compound & space group & case & theory & remark & result & lab value \\
\hline
Mo$_2$AuSe$_4$ & Fd-3m & - & N12 & not the ground state & density of states within about 0.4 eV of the Fermi level 1.007 states/eV per atom; spin polarisation near the Fermi level 24.38 %; largest spin moment on one atom 0.839 μB & - \\
GaAl5P6 & P31m & +1% uniaxial strain along [11-20] & HSE06@PBE & - & theoretical band gap 2.4 eV & - \\
C$_{10}$H$_8$I$_2$N$_2$Ni & C2/c & - & DFT-PBEsol & doubtful: it includes the strain energy of another functional's geometry & energy of formation -0.1 eV per atom & - \\
Sr$_2$LuInTe$_4$ & Cmmm & ordered, space group P2/m, 62% unlike pairs & DFT-HSE06 & - & theoretical band gap 1.6 eV & - \\
NiAuSn & F-43m & - & SevenNet-0 (machine-learned potential) & without LO-TO splitting & top optical phonon 152 cm⁻¹ & - \\
C$_3$H$_7$NO$_2$Se & P2$_1$2$_1$2$_1$ & - & HSE06+D3(BJ) & - & theoretical band gap 5.6 eV & - \\
VTiNbS$_6$ & R3 & fixed VHfNbS$_6$ cell & optB88-vdW & - & density of states within about 0.2 eV of the Fermi level 0.543 states/eV per atom; spin polarisation near the Fermi level 52.09 %; largest spin moment on one atom 1.235 μB & - \\
H4MnNBr3 & P63 & - & DFT-HSE06 & not the ground state & largest spin moment on one atom 4.557 μB & - \\
PbSrTi$_2$O$_6$ & I-42m & at p = 4 GPa & GW (G₀W₀@PBEsol) & - & theoretical band gap 3.6 eV & Pb0.5Sr0.5TiO3 (alloy): optical gap 3.55 eV (film) \\
Ge$_2$SnSSe$_2$ & P-3m1 & - & mBEEF & - & energy of formation -0.1 eV per atom & - \\
Au$_3$Pd$_4$ & I4/mmm & - & PET-OMat-S (machine-learned potential) & - & energy of formation -0.1 eV per atom & - \\
Cu$_2$GeTe$_3$ & Imm2 & - & DFT-r2SCAN & - & lattice constant a 4.289 Å; lattice constant b 12.65 Å; lattice constant c 5.932 Å; density 6.011 g/cm³; mean distance to the nearest neighbour 2.567 Å & a = 4.212 Å (X-ray powder diffraction, on the paper's own axes); Cu2GeTe3 (tetragonal): density 5.95 g/cm³ (experimental, not X-ray) \\